DFT results

Compound, Space group, Case, Functional, Result, measured
wurtz-stannite CdAg₂SiS₄, -, -, DFT (PBEsol), calculated band gap 1.03 eV, "band gap 2.56 eV (powder, diffuse reflectance)"
Al₂SrC₂, P3̄m1, ε_biax = +1.6% in the (0001) plane, r2SCAN meta-GGA, volume 14.5 Å³/atom, -